DFT results

Crystal; Symmetry; Case; Theory; Remark; Computed band gap [eV]; experimental value
tetragonal Ba₄Se₃Te; I4/mmm, No. 139; uniaxial ε_[110] = +1%, ε⊥ = 0; DFT (PBEsol); -; 1.70; -
orthorhombic AuLaSe₂; Pnnm, No. 58; biaxially strained by -3% in the (010) plane; hybrid DFT (HSE06); -; 2.11; -
orthorhombic RhNiMo₂; Pmm2, No. 25; lattice parameters set to Mo₂IrRh values; hybrid DFT (HSE06); -; 0.00; -
β-gallium monosulfide; -; uniaxial ε_[112̄0] = +3%, ε⊥ = 0; HSE06+D3; -; 2.31; unstrained GaS (beta polytype, hexagonal, P63/mmc): band gap 2.59 eV (77 K)
rhombohedral InAuGe₂O₆; R3, No. 146; -; hybrid DFT (HSE06); doubtful: the k-mesh, or the interpolation on it, may be too coarse; 0.00; -
rhombohedral Rb₂SnCl₆ (rubidium hexachlorostannate(IV)); R3̄, No. 148; -; DSH; -; 5.86; Rb2SnCl6 (Fm-3m): optical gap 4.42 eV (powder, diffuse reflectance)
hexagonal molybdenum(IV) telluride; -; biaxially strained by -1% in the (0001) plane; hybrid DFT (HSE06); -; 1.21; unstrained MoTe2 (P63/mmc): band gap 0.94 eV (room-temperature photoluminescence)
orthorhombic GaCd₂NaSe₂S₂; Fmm2, No. 42; -; DFT (PBEsol); -; 1.32; -
trigonal ZnO (zinc monoxide); P3m1, No. 156; biaxially strained by -1.2% in the (0001) plane; hybrid DFT (HSE06); -; 2.43; unstrained ZnO (hexagonal): band gap 3.3 eV (298 K, direct, approximate)
rhombohedral Hf₂CS; R3m, No. 160; -; WC; -; 0.00; -
trigonal Zr₂HfSiC₄; P3m1, No. 156; biaxially strained by -0.75% in the (112̄0) plane; hybrid DFT (HSE06); -; 1.38; -
tetragonal Ga₃AuSc₄; P4/mmm, No. 123; -; HSEsol; -; 0.00; -
Sr2CuGa; R3m; -; HISS; -; 0.00; -
Mg2Al5In; C222; -; hybrid DFT (HSE06); -; 0.00; -
MgSiO3 post-perovskite; Cmcm; +2% uniaxial strain along [010], other dimensions held; hybrid DFT (HSE06); -; 6.75; unstrained MgSiO3 (enstatite, Pbca): band gap 8.8 eV (300 K, normal-incidence specular reflectance)
LiNbRhGa; F-43m; -; WC; -; 0.31; -
InGaTe2; P3m1; -; r2SCAN+rVV10; -; 0.63; -
Sr2ZnCdO2Se2; Cm; on the lattice of Sr2ZnCdO2Te2; r2SCAN+D3(BJ); -; 1.91; -
TiHf2CN2; I4mm; -; hybrid DFT (HSE06); -; 0.00; -
tetragonal TiNbSi; I4/mmm, No. 139; -; r2SCAN+SOC; -; 0.00; -
triclinic AgLi₃Cs₂Cl₄I₂; P1, No. 1; -; hybrid DFT (HSE06); -; 4.85; -
Zr2TaRh; Cmmm; -; DFT (r2SCAN); -; 0.00; -
trigonal V₂Ta₄C₃; P3m1, No. 156; lattice parameters set to Ta₄Nb₂C₃ values; hybrid DFT (HSE06); -; 0.00; -
tetragonal Hf₂Ba₃O₇; I4/mmm, No. 139; biaxially strained by -1.5% in the (100) plane; hybrid DFT (HSE06); -; 5.12; -
tetragonal Pb₂Mn; I4/mcm, No. 140; -; hybrid DFT (HSE06); not the ground state; 0.00; -
La2O2Se; I4/mmm; -1% biaxial strain in the (001) plane; DD-RSH-CAM; -; 3.89; -
Cu2ZnSiSe2Te2; Fmm2; -1% uniaxial strain along [001]; hybrid DFT (HSE06); -; 1.02; -
hexagonal InZnTi₄O₂; P6̄m2, No. 187; biaxially strained by +2.4% in the (101̄0) plane, cell otherwise fixed; r2SCAN+D3(BJ)-ATM+SOC; -; 0.00; -
Cd2Si2P3As; C2; -; DD-RSH-CAM; -; 1.90; -
monoclinic PbBr₃; C2/m, No. 12; -; hybrid DFT (HSE06); -; 2.83; -
tetragonal Al₅As₄Sb; I4̄, No. 82; uniaxially strained by -0.8% along [001]; DD-RSH-CAM; -; 1.93; -
Heusler InPd₂Mg; -; lattice parameters set to TiPd₂In values; r2SCAN-L; -; 0.00; -